First-principles data

monoclinic SnAu6Ti (C2/m, no. 12), (001) in-plane biaxial strain of +0.75% by MACE-MPA-0 (machine-learned potential) (remark: doubtful: it relaxed to a cell whose proportions differ from the given one's by over 8%) => cell volume per atom 18.7 Å³/atom
rutile-type manganese difluoride by SevenNet-0 (machine-learned potential) => cell volume per atom 13.8 Å³/atom; vs lab value: volume = 13.10 Å³/atom (diffraction)
rhombohedral CoPb2TeO6 (R-3, no. 148), +3.6% [0001] uniaxial strain by PET-OMat-S (machine-learned potential) => cell volume per atom 13.6 Å³/atom; vs lab value: unstrained CoPb2TeO6 (Fm-3m): volume = 12.82 Å³/atom (diffraction)
tetragonal SnPd2Sc2 (P4/mbm, no. 127) by r2SCAN meta-GGA => cell volume per atom 19.1 Å³/atom
triclinic C22H14 (pentacene) (P-1, no. 2), 2 GPa by rVV10 (remark: doubtful: the cell isn't fully relaxed) => cell volume per atom 8.2 Å³/atom; vs lab value: C22H14 (P-1) at ambient pressure: volume = 9.61 Å³/atom (103 K, diffraction)
Ba2CuO3 (Immm), -1.2% uniaxial strain along [010] by r2SCAN meta-GGA => cell volume per atom 16.9 Å³/atom
SrCd2N2 (P-3m1) by vdW-DF3-opt2 => cell volume per atom 16.6 Å³/atom
orthorhombic BiInO3 (bismuth indate) (Pnma, no. 62) by GAM => cell volume per atom 14.6 Å³/atom; vs lab value: volume = 13.99 Å³/atom (diffraction)
Ga2SeS (Cm), -3% uniaxial strain along [100] by HSE06+D3 => cell volume per atom 25.1 Å³/atom
orthorhombic VMg3O4 (Cmmm, no. 65) by r2SCAN meta-GGA => cell volume per atom 9.4 Å³/atom
hexagonal MnAgS2 (P63/mmc, no. 194) by MACE-MPA-0 (machine-learned potential) => cell volume per atom 18.3 Å³/atom
Ti3Co2Au3 (P-62m) by EAM (force field) => cell volume per atom 16.2 Å³/atom